| Compound | Space group | System | Method | Remark | Result | measured |
|---|---|---|---|---|---|---|
| Cs2Sr2AsSb | P4mm | - | PBEsol | - | computed min. direct gap 1.205 eV | - |
| Ba2SnPbO6 | P4/mmm | - | HSE06 | doubtful | computed min. direct gap 1.388 eV | - |
| β-TeO2 | Pbca | -3% biaxial strain in the (001) plane | RS-DDH | - | computed min. direct gap 3.747 eV | unstrained TeO2 (Pbca): optical gap = 3.7 eV (optical absorption) |
| CsBiF4 | C2 | - | HSE06 | doubtful: it relaxed to a cell whose proportions differ from the given one's by over 8% | computed min. direct gap 6.424 eV; harmonic average of the effective mass of holes over crystal directions 3.122 m_0 | - |
| Br₃In₂P₃Si₂ | - | 2D form, lattice parameters set to Al₂Si₂P₃Br₃ values | HSE06 | - | computed min. direct gap 2.170 eV | - |
| 10H-zinc sulfide | - | shear strain of +2.25% between the [11-20] and [1-100] directions | PBE0 | doubtful: the k-mesh, or the interpolation on it, may be too coarse | computed min. direct gap 4.049 eV | unstrained ZnS (sphalerite, F-43m): band gap = 3.7 eV (0 K) |
| Bi4STe5 | Cm | +0.75% shear strain between [010] and [001] | HSEsol | - | computed min. direct gap 0.818 eV | - |
| Rb2Cu2STe | Amm2 | - | HSE06 | - | computed min. direct gap 2.587 eV | - |
| As₄Ga₃In₄P₃ | R3m | at 6 GPa | MS1 | - | computed min. direct gap 0.535 eV | - |
| CS14 | R-3m | at 2 GPa | r2SCANh | - | computed min. direct gap 3.358 eV | - |
| C₃H₅N₉ | P-1 | under biaxial strain of -1.5% in the (001) plane | HSEsol | - | computed min. direct gap 4.739 eV; harmonic average of the effective mass of holes over crystal directions 5.004 m_0 | - |
| SeS | P1 | at 3 GPa | HSEsol | - | computed min. direct gap 2.403 eV | - |
| MoSe₆W₂ | P-6m2 | under biaxial strain of +1.5% in the (0001) plane | r2SCAN+D3(BJ) | - | computed min. direct gap 1.198 eV | - |
| CdPb₄Te₅ | I4/mmm | - | PBEsol | - | computed min. direct gap 0.832 eV | - |
| Al2Se3 | Pna21 | -1.6% uniaxial strain along [100] | GW (G₀W₀@r2SCAN) | - | computed min. direct gap 2.194 eV | unstrained Al2Se3 (wurtzite, P63mc): band gap = 3.1 eV (298 K) |
| La₃OPS₂ | C2/m | - | HSE06 | - | computed min. direct gap 1.641 eV | - |